| Compound | Symmetry | Case | experiment | Method | Result |
|---|---|---|---|---|---|
| Ni3Mn | Pm-3m | on the lattice of Be3Mn | unstrained Ni3Mn (Cu3Au type, ordered, Pm-3m): ordered moment 3.18 μB (for Mn, 298 K, neutron diffraction) | DFT (PBEsol) | DOS near E<sub>F</sub> (about ±0.2 eV) 0.976 states/eV per atom; mean Fermi speed 2.531 10⁵ m/s; spin polarisation of the electronic states near the Fermi level 45.35 %; max. atomic spin moment m<sub>s</sub> 2.342 μB |
| trigonal WNbTiN<sub>3</sub> | #156 | - | - | SevenNet-0 (machine-learned potential) | E<sub>f</sub> -0.92 eV/atom |
| GeBiSbTe4 | - | sheet | - | DFT-LDA | calculated min. direct gap 0.499 eV |
| rhombohedral ordered MgS<sub>0.5</sub>Te<sub>0.5</sub> | #160 | - | - | PET-OMAD-S (machine-learned potential) | Voigt–Reuss–Hill shear modulus 13.28 GPa; VRH Young's modulus 36.06 GPa; elastic constant C<sub>11</sub> 65.14 GPa; elastic constant C<sub>12</sub> 33.85 GPa; elastic constant C<sub>13</sub> 27.19 GPa; elastic constant C<sub>33</sub> 73.59 GPa |
| trigonal Ti<sub>2</sub>YSi<sub>2</sub> | #164 | - | - | PET-OMat-S (machine-learned potential) | E<sub>f</sub> -0.40 eV/atom |
| hexagonal BiSbTe<sub>4</sub> | #187 | - | - | PBE+D3(BJ) | DOS near E<sub>F</sub> (about ±0.2 eV) 0.700 states/eV per atom |
| tetragonal AlCuO<sub>2</sub> | #123 | - | AlCuO2 (R-3m): volume 10.04 Å³/atom (diffraction) | vdW-DF-cx | mean atomic volume 10.5 A^3/atom |
| C | - | 2D slab, uniaxial strain of +4% in the sheet plane, transverse to the shortest primitive vector, no Poisson relaxation | - | HSE03 | calculated energy band gap 0.00 eV |